DFT results

| formula | symmetry | system | method | remark | atomic volume [A^3/atom] | experiment |
|---|---|---|---|---|---|---|
| InTlSeCl6 | I-4 | - | LDA | - | 24.0 | - |
| ZrSnC2 | P3m1 | - | r2SCAN | - | 16.3 | - |
| KYSSe | R3m | - | HSE06 | - | 27.5 | - |
| SrAg4Hg | P-6m2 | - | r2SCAN | - | 22.3 | - |
| Sc3LaAl8 | P3m1 | - | r2SCAN | - | 19.2 | - |
| CsHSe | Ama2 | - | r2SCAN | - | 33.7 | - |
| AgAuZr4 | P4/mmm | - | HSE06 | - | 21.3 | - |
| PdBaPO6 | P312 | - | rev-vdW-DF2 | - | 13.6 | - |
| Sn4O2F2IBr | Cmm2 | - | SevenNet-l3i5+D3(BJ) (machine-learned potential) | - | 21.0 | - |
| Hf2LaKO6 | C2/m | - | PBEsol | - | 18.5 | - |
| In2Sc2O | R-3m | - | MACE-MPA-0 (machine-learned potential) | - | 19.0 | - |
| Nb10CoRh | C2/m | -1.5% biaxial strain in the (100) plane | PBEsol | - | 16.3 | - |
| ordered Mg0.75Zn0.25Se | P-43m | under an applied pressure of 10 GPa | PBEsol | - | 21.8 | - |
| ZrSiC2 | P63mc | (0001) plane strained biaxially by -2.25% | HSE06 | - | 12.8 | - |
| SnHgAs2 | I-42d | - | HSE06 | - | 28.5 | - |
| Pb3SSeTe | P3m1 | - | PBEsol | - | 29.0 | - |
| CoRhCaP2 | I-4m2 | - | MACE-MPA-0 (machine-learned potential) | - | 14.9 | - |
| SnTi3 | Pmmn | - | PET-OMat-S (machine-learned potential) | - | 18.1 | - |
| Sn2ZrS6 | R-3 | - | r²SCAN+D3(BJ) | - | 23.2 | - |
| MgZn3Te4 | P-43m | - | HSE06 | - | 30.1 | - |
| V3Ba2O9 | P21 | (001) plane strained biaxially by -0.5% | HSE12 | - | 14.9 | unstrained V3Ba2O9 (P21): volume = 14.70 Å³/atom (diffraction) |
| K5H4Cl | Immm | - | PBEsol+D3 | - | 23.9 | - |
| YRu2GeAs | I4mm | - | PBEsol | doubtful: it relaxed to a cell whose proportions differ from the given one's by over 8% | 17.2 | - |
| CdAlInO4 | Imma | - | mBEEF | - | 12.2 | - |